- BaSrNiGa (space group R3m, #160), at 2 GPa: HSE06 (remark: without LO-TO splitting) top optical phonon 188 cm-1
- Cs₄TlI₄Cl (space group I4, #79), under uniaxial strain of +1.6% in the [100] direction: PBEsol (remark: without LO-TO splitting) top optical phonon 111 cm-1
- InAl2 (space group I4/mmm): PBEsol (remark: without LO-TO splitting) top optical phonon 266 cm-1
- InSeI (space group C2/m, #12): r2SCAN+D3(BJ) (remark: without LO-TO splitting) top optical phonon 224 cm-1
- rock-salt GaTe, +6.75% shear deformation between [001] and [110]: PET-MAD-S 1.6 (machine-learned potential) (remark: without LO-TO splitting) top optical phonon 81 cm-1; vs measured: unstrained GaTe (monoclinic layered, C2/m): highest zone-centre phonon = 280 cm⁻¹ (300 K, Raman spectroscopy)
- SrRu₂S₄O₂ (space group C2, #5), under biaxial strain of -2% in the (001) plane: r2SCAN (remark: without LO-TO splitting) top optical phonon 586 cm-1
- Ba2SH2 (space group P-3m1): LDA (remark: without LO-TO splitting) top optical phonon 765 cm-1
- Ga₄NAs₂Sb (space group I4̄, #82): LDA (remark: without LO-TO splitting) top optical phonon 521 cm-1
- Ag2In2STe3 (space group C2), at 1.5 GPa: SevenNet-l3i5 (machine-learned potential) (remark: without LO-TO splitting) top optical phonon 261 cm-1
- CuAgCdGeS₂Te₂ (space group C2, #5): PBEsol (remark: without LO-TO splitting) top optical phonon 312 cm-1
- ZrNbMo (space group Imma, #74): PBEsol (remark: without LO-TO splitting) top optical phonon 318 cm-1
- ordered In₀.₂₅Ga₀.₂₅Al₀.₅P (space group Cm, #8), under biaxial strain of -4.5% in the (001) plane: PBEsol (remark: without LO-TO splitting) top optical phonon 472 cm-1
- YCuSe₂ (space group P2/m, #10): PBEsol (remark: without LO-TO splitting) top optical phonon 215 cm-1
- Hf3Te2 (space group I4/mmm), +0.75% biaxial strain in the (001) plane: HSE06+D3(BJ) (remark: without LO-TO splitting) top optical phonon 181 cm-1
- In3Ga3P4Sb2 (space group P3m1), +3% shear strain between [11-20] and [1-100]: r2SCAN (remark: without LO-TO splitting) top optical phonon 361 cm-1
- CuAlSnSe₄ (space group I4̄, #82), under biaxial strain of +2% in the (001) plane: LDA (remark: without LO-TO splitting) top optical phonon 345 cm-1
- ordered Ga₀.₅Al₀.₅Sb (space group I4̄2d, #122): r2SCAN (remark: without LO-TO splitting) top optical phonon 319 cm-1
- 1T-NbSe₂, under uniaxial strain of +1.5% in the [11̄00] direction: rVV10 (remark: without LO-TO splitting) top optical phonon 286 cm-1
- YAlO₃ (space group Imma, #74), under uniaxial strain of -2% in the [100] direction: PBEsol (remark: without LO-TO splitting) top optical phonon 776 cm-1
- Ba₂Ir₂Zn (space group R3̄m, #166): SevenNet-0 (machine-learned potential) (remark: doubtful: it relaxed to a cell whose proportions differ from the given one's by over 8%; without LO-TO splitting) top optical phonon 224 cm-1
- MgGa₂SnO₆ (space group P3̄m1, #164): rVV10 (remark: without LO-TO splitting) top optical phonon 764 cm-1
- ordered In₀.₂Ga₀.₈As₀.₄P₀.₆ (space group R3m, #160), in the InAl₄As₂P₃ lattice: MACE-MPA-0 (machine-learned potential) (remark: without LO-TO splitting) top optical phonon 359 cm-1
- RbMgBiBr₆ (space group P312, #149): PET-OMat-S (machine-learned potential) (remark: without LO-TO splitting) top optical phonon 225 cm-1
- V₄C₃ (space group C2/m, #12): PBEsol (remark: without LO-TO splitting) top optical phonon 734 cm-1